{"compound": "CdTe(110) surface", "system": "4.7 Å thick layer", "method": "PBE0@PBE", "electron affinity [eV]": 2.89, "expt.": "CdTe (F-43m): electron affinity 4.28 eV"}
{"compound": "HfZrN2", "space_group": "P-3m1", "system": "neutral N interstitial, 32-atom cell, from the pure elements", "method": "DFT (PBE)", "remark": "doubtful: it includes the strain energy of another functional's geometry", "defect formation energy [eV]": 3.59}
{"compound": "NiFe₂", "space_group": "P-3m1", "system": "Co dopant on a Ni site, substitution level 1/9", "method": "DFT (PBEsol)", "substitution energy [eV]": -0.13}
{"compound": "GaCuPCl(11-20) surface", "space_group": "R3m", "system": "5.8 Å thick layer", "method": "RPBE", "computed smallest direct gap [eV]": 1.371}
{"compound": "ilmenite-type LiAsO₃", "method": "DFT (PBE)", "mean electronic relative permittivity": 3.610, "long-wavelength refractive index (mean over directions)": 1.900, "birefringence (extraordinary less ordinary index)": -0.245}
{"compound": "Si(001) surface", "system": "hydrogen-terminated film, 5.4 Å thick", "method": "r2SCAN meta-GGA", "ionization potential [eV]": 5.56}
{"compound": "Pd₆HfTh", "space_group": "P6₃/mmc", "method": "MACE-MPA-0 (machine-learned potential)", "bulk modulus [GPa]": 165}
{"compound": "ordered In₀.₈Ga₀.₂Sb(100) surface", "space_group": "I-4m2", "system": "7.0 Å thick layer", "method": "DFT (PBE)", "computed band gap [eV]": 0.25, "expt.": "bulk In0.8Ga0.2Sb (alloy, F-43m): band gap 0.23 eV (polycrystal, 300 K, electrical and optical)"}
{"compound": "Nb2CN", "space_group": "P-3m1", "system": "neutral B interstitial, 48-atom cell", "method": "DFT (PBE)", "density of states within about 0.4 eV of the Fermi level [states/eV per atom]": 0.355}
{"compound": "WRe₃S₆Se₂", "space_group": "P3m1", "method": "PBE+D3(BJ)", "density [g/cm³]": 8.530, "mean distance to the nearest neighbour [Å]": 2.414, "lattice constant a [Å]": 3.192, "lattice constant c [Å]": 24.11, "mean distance from W to its 6 nearest neighbours [Å]": 2.468, "mean distance from Re to its 6 nearest neighbours [Å]": 2.417}
{"compound": "CdSiAs₂", "system": "(11-20)-oriented slab, thickness ≈ 8 Å, indices referred to the ordered cell", "method": "r2SCAN meta-GGA", "electron affinity [eV]": 4.57}
{"compound": "ordered Ta₀.₂₅Nb₀.₇₅(110) surface", "space_group": "Fm-3m", "system": "9.4 Å thick layer", "method": "DFT (PBEsol)", "density of states within about 0.2 eV of the Fermi level [states/eV per atom]": 1.348}